| crystal | symmetry | system | theory | remark | top zone-centre optical mode [1/cm] | experiment |
|---|---|---|---|---|---|---|
| MnMoN$_{2}$ | P6$_{3}$/mmc, #194 | - | SevenNet-0 (machine-learned potential) | not the ground state; without LO-TO splitting | 600 | - |
| SnSe$_{2}$ | Pa$\bar{3}$, #205 | - | DFT (r2SCAN) | without LO-TO splitting | 248 | - |
| MoPt | P4/mmm | - | PET-OMAD-S (machine-learned potential) | without LO-TO splitting | 186 | - |
| TiCoPdGa | I$\bar{4}$m2, #119 | pressurized to 4 GPa | DFT-PBEsol | without LO-TO splitting | 291 | - |
| ordered Rb$_{0.5}$K$_{0.5}$LiSe | P4mm, #99 | biaxially strained by -3% in the (110) plane | r2SCAN+D3(BJ) | without LO-TO splitting | 385 | - |
| ordered CdS$_{0.25}$Se$_{0.25}$Te$_{0.5}$ | R3m, #160 | - | DFT (r2SCAN) | without LO-TO splitting | 267 | - |
| Zr$_{6}$FeIn$_{2}$ | P$\bar{6}$2m, #189 | - | SevenNet-l3i5 (machine-learned potential) | without LO-TO splitting | 180 | - |
| Fe$_{5}$Ni | P4/mmm, #123 | - | MEAM (force field) | not the ground state; doubtful: it relaxed to a cell whose proportions differ from the given one's by over 8%; without LO-TO splitting | 254 | - |
| BiNbO$_{4}$ | Cmc2$_{1}$, #36 | biaxially strained by +2% in the (001) plane | DFT-PBEsol | without LO-TO splitting | 859 | unstrained BiNbO4 (Pnna): highest zone-centre phonon = 894 cm⁻¹ (powder, Raman scattering at room temperature) |
| Ti$_{3}$Nb$_{3}$Pt$_{2}$ | Pmm2, #25 | - | MACE-MPA-0 (machine-learned potential) | without LO-TO splitting | 313 | - |
| half-Heusler ZrRuTe | - | - | N12 | without LO-TO splitting | 224 | - |
| AlNbO$_{4}$ | Cmmm, #65 | - | r2SCAN+D3(BJ) | without LO-TO splitting | 847 | - |
| ordered Sn$_{0.25}$Si$_{0.75}$O$_{2}$ | P2/m, #10 | - | DFT-PBEsol | without LO-TO splitting | 916 | - |
| CaPdGa2Si | I4mm | - | DFT (r2SCAN) | without LO-TO splitting | 337 | - |
| SrAgSi | P63/mmc | - | DFT-PBEsol | without LO-TO splitting | 288 | - |
| Zr$_{2}$SnS$_{6}$ | C2/m, #12 | - | r2SCAN+rVV10 | without LO-TO splitting | 339 | - |